Calculated properties

orthorhombic InAl2P2Sb [Imm2] / PET-OMat-S (machine-learned potential) / average volume per atom 25.4 A^3/atom
monoclinic Ga6Al2As7Sb [Cm] / HSE06 hybrid DFT / average volume per atom 23.6 A^3/atom
monoclinic Sc8RuPtPd4Zn2 [C2/m] / r2SCAN meta-GGA / average volume per atom 17.8 A^3/atom
monoclinic La6BiSe5 [C2/m] / PET-OMAD-S (machine-learned potential) / average volume per atom 28.6 A^3/atom
monoclinic Ti2TaAl9 [C2/m] / DFT (PBEsol) / average volume per atom 15.6 A^3/atom
rhombohedral Zn3V2O8 [R-3m] / HISS / average volume per atom 11.0 A^3/atom
trigonal Hf2N [P-3m1] / PET-OMAD-S (machine-learned potential) / average volume per atom 15.1 A^3/atom
tetragonal CaPt3P [I4mm] / DFT (PBEsol) / average volume per atom 17.1 A^3/atom
orthorhombic Ta3VN3 [Fmm2] / DFT (PBEsol) / average volume per atom 11.1 A^3/atom
LaNi4Ga6 [P-6m2] / SevenNet-0 (machine-learned potential) / average volume per atom 15.4 A^3/atom
SrAuIn [Pnma] / PET-OMat-S (machine-learned potential) / average volume per atom 27.0 A^3/atom
orthorhombic Sr2HfTe4 [Pbam] / PET-OMAD-S (machine-learned potential) / average volume per atom 33.7 A^3/atom
Mn10B4GaGe [I422] / r2SCAN meta-GGA / average volume per atom 10.8 A^3/atom
orthorhombic ZnP2 [Pna2_1] / r2SCAN+D3(BJ) / average volume per atom 19.3 A^3/atom [experiment: ZnP2 (P41212): volume 19.99 Å³/atom (diffraction)]
rhombohedral SrNiAl2 [R3m] / r2SCAN+rVV10 / average volume per atom 22.0 A^3/atom
orthorhombic MgZn2NiO4 [Cmmm] / HSE06 hybrid DFT / average volume per atom 9.5 A^3/atom